Crystal  Symmetry  Case  Functional  Result  lab value
Heusler FeCo2Ge  -  biaxially strained by +1% in the (001) plane  mBEEF  magnetic moment per atom 1.50 μB/atom  unstrained FeCo2Ge (Fm-3m): saturation moment per atom 1.525 μB (polycrystal, magnetometry)
AgSbS16F6  C2/c  at 1 GPa  DFT-LDA  calculated energy band gap 1.90 eV  -
trigonal Cu5RhPt2 intermetallic  P3m1, No. 156  -  MACE-MPA-0 (machine-learned potential)  formation energy from the elements -0.01 eV per atom  -
hexagonal strontium gold arsenide (SrAuAs)  P-6m2, No. 187  +2.4% biaxial strain parallel to (0001), zero out-of-plane strain  GGA-PBEsol  near-Fermi-level density of states (DOS, window half-width ≈ 0.2 eV) 0.214 states/eV per atom; average vF 3.709 10⁵ m/s; strain energy per atom 16.78 meV atom⁻¹; average in-plane stress (σxx + σyy)/2 (tensile > 0) 4.383 GPa  -
tetragonal TlInSe2  -  -  GLLB-SC  calculated direct band gap 1.678 eV  smallest direct gap 1.36 eV (TlSe type, single crystal, forbidden direct transition, extrapolated to zero pressure, optical absorption)
TaSn3S8  P-3m1  -1.5% biaxial strain in the (0001) plane  rev-vdW-DF2  atomic volume 21.7 Å^3/atom  -
tetragonal La2S2Te  I4/mmm, No. 139  -  r²SCAN  formation energy from the elements -2.13 eV per atom  -
CsUO3Br  P21/m  +3% uniaxial strain along [010]  GGA-PBEsol  εs 11.3  -
MgLaYO4  Aem2  -  MACE-MPA-0 (machine-learned potential)  atomic volume 13.4 Å^3/atom  -
trigonal zirconium molybdenum oxide (ZrMo2O8)  P-3m1, No. 164  +1% [1-100] uniaxial strain  HSE06+D3  calculated direct band gap 4.780 eV; strain energy per atom 0.464 meV atom⁻¹; σ (uniaxial, tension positive) 0.848 GPa  -
tetragonal magnesium beryllium zinc telluride (Mg2BeZn2Te5)  I-4m2, No. 119  -1.6% [110] uniaxial strain  r²SCAN  strain energy per atom 0.889 meV atom⁻¹; σ (uniaxial, tension positive) -0.589 GPa  -
orthorhombic Sb2Se3  -  [001]–[010] shear strain: +1.5%  rev-vdW-DF2  calculated energy band gap 0.78 eV  unstrained Sb2Se3 (orthorhombic, Pnma): band gap 1.2 eV (0 K, approximate)
tetragonal Nb5W4Ta intermetallic  P4/mmm, No. 123  -  SevenNet-l3i5 (machine-learned potential)  GH 37.59 GPa; Young's modulus E in the Hill approximation 106.8 GPa; C11 287.8 GPa; C12 197.1 GPa; C13 192.5 GPa; C33 279.8 GPa  -
YMn2B2  I4/mmm  -  MACE-MPA-0 (machine-learned potential)  bulk modulus K 99 GPa  -
trigonal Ni8AuInSn2 intermetallic  P3m1, No. 156  at a pressure of 4 GPa  vdW-DF2  calculated energy band gap 0.00 eV  -
monoclinic lithium aluminum oxide (LiAlO2)  Cm, No. 8  -  r²SCAN  energy relative to the I-42d ordering 117.3 meV atom⁻¹  -
orthorhombic iridium copper carbide (IrCuC4)  Cmmm, No. 65  -  vdW-DF  atomic volume 11.7 Å^3/atom  -
tetragonal rubidium aluminum sulfide (RbAlS2)  P4_2/m, No. 84  -  GGA-PBEsol  bulk modulus K 10 GPa  -
tetragonal yttrium manganese platinum arsenide (Y2MnPt4As3)  P-4m2, No. 115  -  r²SCAN  near-Fermi-level density of states (DOS, window half-width ≈ 0.2 eV) 0.485 states/eV per atom; spin polarization ratio near the Fermi energy 12.83 %; maximum local spin moment 4.011 μ_B  -
WNiP  P-62m  -1.2% uniaxial strain along [0001]  GGA-PBEsol  atomic volume 12.0 Å^3/atom  -
CsZn2I5  C2  -  GGA-PBEsol  electron effective mass 0.32 m₀  -
MnFe5Pd2  Pmmm  -1% biaxial strain in the (001) plane  r²SCAN  longest Fe–neighbour distance in the first coordination sphere 3.300 angstrom; lattice strain Δd/d0 of the (001) planes 1.733 %  -
In2Ga2Sn3  P-1  -  HSE  formation energy from the elements 0.10 eV per atom  -
Nb2S3Te  -  sheet, uniaxial strain of +1.6% parallel to the shortest primitive vector  PET-OMat-S (machine-learned potential)  strain energy per atom 1.216 meV atom⁻¹; uniaxial stress as force per unit width (positive for tension) 0.709 N/m  -